Au3TeO3F3 [R3]; r2SCAN+rVV10; mean atomic volume 15.6 Å^3/atom
InHfZr₄N₄ [Cm]; r²SCAN; mean atomic volume 14.7 Å^3/atom
Ti [Pm3̄n]; PBEsol; mean atomic volume 16.7 Å^3/atom; vs observed: Ti (P63/mmc): volume 17.66 Å³/atom (diffraction)
rutile MgF₂ [P4₂/mnm]; TM; mean atomic volume 10.8 Å^3/atom; vs observed: volume 10.73 Å³/atom (diffraction)
In3GaP4 [Amm2], +0.75% biaxial strain in the (001) plane; PET-OMat-S (machine-learned potential); mean atomic volume 25.2 Å^3/atom
ordered InTe₀.₂₅Se₀.₂₅S₀.₅ [P1], Cm order with 30% unlike pairs; r2SCAN+D3(BJ); mean atomic volume 29.6 Å^3/atom
Ca₂ScPd₄Ge₃ [P4̄m2]; SCAN+rVV10; mean atomic volume 18.9 Å^3/atom
ordered Hf₀.₅Ti₀.₅NiCuIn [P4̄m2], P-4m2 order with 33% unlike pairs; PBEsol; mean atomic volume 15.3 Å^3/atom